Computed values

Compound, Space group, Case, Method, Remark, Magnetic moment per atom [μB/atom], experimental value
FePtNi2, Pmmm, +2.4% biaxial strain in the (001) plane, PBEsol, -, 1.1, -
WVSi2, "Pmc2_1, no. 26", -, PBE, -, 0.2, -
PtFe, "R-3m, no. 166", -3% biaxial strain in the (0001) plane, WC, not the ground state, 0.0, unstrained PtFe (P4/mmm): saturation moment per atom = 1.7 μB (magnetization)
BaP2Cr2O8, P1, -, PBE+U, -, 0.6, -
ErZrC2, "R-3m, no. 166", -, r2SCAN, -, 0.7, -
CdCoO2, "R-3m, no. 166", +1.2% biaxial strain in the (0001) plane, PBEsol, -, 0.8, -
TiCr2MoN4, "Pmm2, no. 25", -, r2SCAN, -, 0.1, -
MoW6Co, "P-6m2, no. 187", -, vdW-DF-cx, -, 0.1, -
CoNiCu2, "Imm2, no. 44", +3% uniaxial strain along [001], PBEsol, -, 0.5, -
PbCu3Cr4O12, "R-3, no. 148", -, PBE+U, -, 0.2, -
CaMnCo4O8, F-43m, -, PBE+U, -, 0.4, -
TiTaO4, "Cmmm, no. 65", -, r2SCAN, -, 0.1, -
TaReS3Se, "P3m1, no. 156", -, PBE+D3(BJ), -, 0.1, -
Cs2TlFeF6, "Fm-3m, no. 225", +3.38% shear strain between [110] and [001], PBE, -, 0.5, -
NiAs-type MnSb, -, spins alternating (10-10) planes, PBE, -, 0.0, MnSb (P63/mmc): saturation moment per atom = 1.76 μB (extrapolated to 0 K)
CoFe, "Pm-3m, no. 221", -, PBEsol, "doubtful: the cells may differ in a second way, such as a distortion that only some of them made, so their differences needn't come from the stated change", 2.2, saturation moment per atom = 2.4 μB (nearly complete atomic order)